MgPd2Cu, (110) film, about 11 Å thick, with Mn for the outermost Cu | WC | density of states within about 0.2 eV of the Fermi level 0.358 states/eV per atom | largest spin moment on one atom 4.040 μB
BaInAgSSe2 [Cmcm] | rSCAN | hole mass (harmonic mean over directions) 0.876 m_e
WIr5Al4 [P4/mmm], (110) surface, 6.2 Å film | rev-vdW-DF2 (remark: doubtful: it includes the strain energy of another functional's geometry) | surface energy 2.6 J/m²
orthorhombic Ag2Au [Immm], copper atom occupying a gold lattice site (Cu_Au), 1/9 substitution | r2SCAN | density of states within about 0.4 eV of the Fermi level 0.269 states/eV per atom
titanite-type AlCaFO4Si, germanium atom occupying an aluminum lattice site (Ge_Al), 1/6 substitution | PBEsol+SOC | net spin moment of the cell 1 μB | largest spin moment on one atom 0.367 μB | largest orbital moment on one atom, in size 0.000 μB
cubic InPdRhY [F-43m] | PET-OMat-S (machine-learned potential) | elastic constant C11 110.7 GPa | elastic constant C12 111.5 GPa | elastic constant C44 41.54 GPa
orthorhombic Ga2SiV5 [Fmmm], neutral gallium vacancy (Vac_Ga), 32-atom supercell, referenced to the pure elements | r2SCAN+SOC (remark: doubtful: it includes the strain energy of another functional's geometry) | formation energy 2.0 eV
hexagonal Hf3N6Nb2Zr [P-6m2], neutral hafnium vacancy (V_Hf) (site 1 of 2), 48-atom supercell, referenced to the pure elements | PBEsol | formation energy 2.8 eV
zircon-type ScVO4 [I41/amd], (110) surface, 7.2 Å film | vdW-DF3-opt2 | electron affinity 5.3 eV
FeCoB2 [P21/c] | PET-OMat-S (machine-learned potential) | elastic Debye temperature 752.0 K
monoclinic GePt2Si2(010) slab [P21/m], 5.4 Å slab | HSE06 | theoretical band gap 0.0 eV
rhombohedral La2S3 [R-3c] | PET-MAD-S 1.6 (machine-learned potential) | shear modulus (Hill average) 18.28 GPa | Young's modulus (Hill average) 49.26 GPa | elastic constant C11 89.66 GPa | elastic constant C12 52.52 GPa | elastic constant C13 39.74 GPa | elastic constant C33 59.39 GPa
orthorhombic Cl3K2Tl(001) slab [Immm], 13.3 Å slab | r2SCAN | surface energy 0.3 J/m²
tetragonal Mg2Pd3Pt9Sc2 [I4/mmm] | MACE-MPA-0 (machine-learned potential) | volume 16 Å³ per atom
hexagonal BeCrLa3S7 [P63], neutral lanthanum vacancy (V_La), supercell size: 24 atoms | PBEsol+DMFT (remark: not the ground state) | largest lasting moment of a d shell in the paramagnet 3.042 μB | largest instantaneous moment of a d shell 3.283 μB
monoclinic Au3Ca2Pd2 [C2/m] | r2SCAN+SOC | formation energy -0.7 eV per atom
AlB3N2P2 [Cm] | SevenNet-0+D3(BJ) (machine-learned potential) | volume 12 Å³ per atom
rhombohedral CdO6Rb2Se2 [R-3m], antimony atom occupying a selenium lattice site (Sb_Se), 1/6 substitution | B3LYP | theoretical widest gap near the Fermi level 2.862 eV | theoretical gap between filled and empty levels 2.199 eV | net spin moment of the cell 1 μB | largest spin moment on one atom 0.182 μB; vs measured: undoped CdO6Rb2Se2 (R-3m): band gap 4.75 eV (powder, UV-vis diffuse reflectance)
hexagonal Mo3Ru5 [P-6m2] | r2SCAN | lattice constant a 2.741 Å | lattice constant c 17.54 Å
tetragonal CoIn2Sc3(110) slab [P4/mmm], 6.7 Å slab | PBEsol | surface energy 1.3 J/m²
cubic NiRhZn2(110) slab [Fm-3m], 4.1 Å slab | PBEsol | theoretical band gap 0.0 eV
rhombohedral InSbTe2 [R3m] | r2SCAN | lattice constant a 4.377 Å | lattice constant c 24.23 Å
M'-type O4TaY, iridium atom occupying a tantalum lattice site (Ir_Ta), 1/4 substitution | r2SCAN+D3(BJ)-ATM | substitution energy 9.5 eV
reidite (O4SiZr), gold atom occupying a zirconium lattice site (Au_Zr), 1/8 substitution | r2SCAN+D3(BJ) | substitution energy 14.6 eV